Simulation summary

compound & space group & system & functional & remark & result & observed \\
\hline
CSe2 & P42/mnm, tetragonal & at 0.5 GPa, starting from the P42/mnm structure & G0W0+BSE & - & lowest direct exciton binding energy 1.620 eV; E_opt (first bright exciton) 2.737 eV & - \\
K2BaIrO5 & Immm & +1% biaxial strain in the (001) plane, other dimensions held & r2SCAN & - & mean density of states in a window of roughly ±0.2 eV centred on EF 0.719 states/eV per atom; elastic strain energy 1.954 meV/atom; mean in-plane stress σ∥ (positive = tensile) 2.234 GPa & - \\
HfCs2F4Br2 & C2/m, monoclinic & biaxial ε∥ = +1%, (001) plane & PBEsol & - & elastic strain energy 0.227 meV/atom; mean in-plane stress σ∥ (positive = tensile) 0.223 GPa & - \\
SnMg6O8 & Fm-3m, cubic & biaxial ε∥ = -0.75%, (001) plane & r2SCAN & - & elastic strain energy 1.125 meV/atom; mean in-plane stress σ∥ (positive = tensile) -2.100 GPa & - \\
BaSrRhSi & R3m & - & LAK & doubtful & Fermi velocity averaged over the Fermi surface 2.802 10⁵ m/s & - \\
NiMnFe8 & P3m1, trigonal & - & PET-OMat-S (machine-learned potential) & - & elastic modulus C44 102.0 GPa; Poisson's ratio νH in the Hill approximation 0.207; longitudinal sound speed in the polycrystalline material 6.060 km/s; shear sound speed (polycrystalline) 3.682 km/s; Debye temperature from elastic constants 555.8 K & - \\
Ga2ZnY3 & I4/mmm, tetragonal & biaxial ε∥ = +1.5%, (001) plane & PBEsol & - & V/N 22 A^3/atom & - \\
HfGe2 & Cmcm, orthorhombic & +1% [001] uniaxial strain & r2SCAN & - & distance from hafnium to the furthest atom in its first coordination sphere 3.114 angstrom; mean strain normal to the load axis -0.321 % & - \\
RuTlCsF6 & F-43m, cubic & - & PBEsol & - & E_f -2.1 eV/atom & - \\
AlPt2Ti & P4/mmm, tetragonal & - & HSE06 & - & V/N 15 A^3/atom & - \\
Lu2C & R-3m, rhombohedral & constrained to the Y2C lattice & PBEsol+SOC & - & calculated bandgap energy 0.0 eV & - \\
W3Zr2Nb3 & Immm, orthorhombic & - & HISS & - & calculated bandgap energy 0.0 eV & - \\
SiO2 & Ama2, orthorhombic & - & HSE06 & - & calculated lowest direct band-gap energy E_dir 7.477 eV & SiO2 (P42/mnm): optical gap = 8.75 eV (single crystal, 290 K, optical absorption threshold) \\
Hf4O4TeS3 & I4mm, tetragonal & - & HSE06+D3(BJ) & - & calculated lowest direct band-gap energy E_dir 2.097 eV; median energy of optical excitations 6.417 eV & - \\
α-cristobalite GeO2 & P41212 & -2.4% uniaxial strain along [110] & MACE-MPA-0 (machine-learned potential) & - & elastic strain energy 1.054 meV/atom; applied uniaxial stress (σ > 0 for tension) -0.878 GPa & - \\
AgHg2GaTe4 & I-42m & - & SCAN & - & calculated bandgap energy 0.0 eV & - \\
C2HgN2Se2 & P21/c, monoclinic & -2% [010] uniaxial strain & LDA & - & calculated bandgap energy 2.3 eV & - \\
ZnPd4Sr2Ge3 & P-4m2, tetragonal & - & OFR2 & - & V/N 19 A^3/atom & - \\
PbSi5Ge6 & C222, orthorhombic & - & SCAN & doubtful: it includes the strain energy of another functional's geometry & E_f 0.1 eV/atom & - \\
SiSe2 & Ibam, orthorhombic & -0.75% [100] uniaxial strain & LDA & - & hole effective mass (harmonic mean over directions) 1.480 mₑ & - \\
Al3ScN4 & R3m, rhombohedral & biaxial ε∥ = -0.75%, (11-20) plane & r2SCAN & - & V/N 11 A^3/atom & - \\
FeNi12Ag3 & P4/mmm & - & PBEsol & - & V/N 12 A^3/atom & - \\
MnNi2Bi & P4/mmm & - & SOGGA11 & - & mean density of states in a window of roughly ±0.4 eV centred on EF 0.864 states/eV per atom; maximum spin magnetic moment on a single atom 3.479 μB & - \\
NiPt3 & P4/mmm, tetragonal & - & HSE06 & - & calculated bandgap energy 0.0 eV & - \\